- monoclinic Ca₃Ru₂S₇ (C2/m, #12), at 1 GPa: r²SCAN cell volume per atom 20 A^3/atom
- cubic MgCu₄Sn (F4̄3m, #216), +1% uniaxial strain along [110]: PBEsol cell volume per atom 14 A^3/atom
- hexagonal K₃Cl₂Br (P6̄m2, #187): PBE+D3(BJ) cell volume per atom 32 A^3/atom
- spinel cadmium chromium sulfide (Fd3̄m, #227): PBE cell volume per atom 20 A^3/atom; vs experimental value: volume 19.05 Å³/atom (diffraction)
- Ni8GeSi7 (Pm): r²SCAN cell volume per atom 12 A^3/atom
- TaNb2SbO10 (P4mm): SevenNet-l3i5 (machine-learned potential) cell volume per atom 19 A^3/atom
- InGaAs2 (Cm), +0.8% uniaxial strain along [010]: PBEsol cell volume per atom 25 A^3/atom
- tetragonal Ga₅P₄As (I4̄m2, #119): rSCAN cell volume per atom 21 A^3/atom
- orthorhombic IrOS (Cmmm, #65): MACE-MPA-0 (machine-learned potential) cell volume per atom 14 A^3/atom
- Ge (Pm-3m), at 10 GPa: PBEsol cell volume per atom 17 A^3/atom; vs experimental value: Ge (Fd-3m) at ambient pressure: volume 22.64 Å³/atom (298 K, diffraction)
- monoclinic Nb₂AsP (Cc, #9), +0.8% biaxial strain in the (001) plane: PBEsol cell volume per atom 16 A^3/atom
- IrO2 (P42/mnm): SCAN cell volume per atom 11 A^3/atom; vs experimental value: volume 10.68 Å³/atom (diffraction)
- K6Si2O7 (P21/c), +1.5% biaxial strain in the (100) plane: CHGNet 0.3.0+D3(BJ) (machine-learned potential) cell volume per atom 17 A^3/atom; vs experimental value: unstrained K6Si2O7 (P21/c): volume 17.05 Å³/atom (diffraction)
- trigonal InB₃N₃P (P3m1, #156): PBE+D3(BJ) cell volume per atom 13 A^3/atom
- Mg4SnSiO8 (P2/m): SevenNet-0 (machine-learned potential) cell volume per atom 10 A^3/atom
- orthorhombic CdZn₃Se₄ (Pmm2, #25), +2.4% biaxial strain in the (100) plane: PBE cell volume per atom 26 A^3/atom
- alpha-tin, at 1.5 GPa: optB88-vdW cell volume per atom 36 A^3/atom; vs experimental value: Sn (Fd-3m) at ambient pressure: volume 34.19 Å³/atom (diffraction)
- Hf3GeO8 (Cm): SevenNet-0 (machine-learned potential) cell volume per atom 13 A^3/atom
- monoclinic MgCdZn₂O₄ (Cm, #8), -2% biaxial strain in the (001) plane: PBE cell volume per atom 13 A^3/atom
- monoclinic In₄As₃Sb (Cm, #8), +0.8% uniaxial strain along [100]: PBEsol cell volume per atom 30 A^3/atom
- rhombohedral Pb₃ZnS₄ (R3̄m, #166): PBE+D3(BJ) cell volume per atom 23 A^3/atom
- monoclinic Pd₂FeNiO₄ (C2/m, #12): PET-OMat-S (machine-learned potential) cell volume per atom 12 A^3/atom
- monoclinic HfMoO₅ (C2, #5), at 8 GPa: PBEsol cell volume per atom 11 A^3/atom
- chalcopyrite cadmium silicon arsenide, +4.5% biaxial strain in the (001) plane: PBE+D3(BJ) cell volume per atom 25 A^3/atom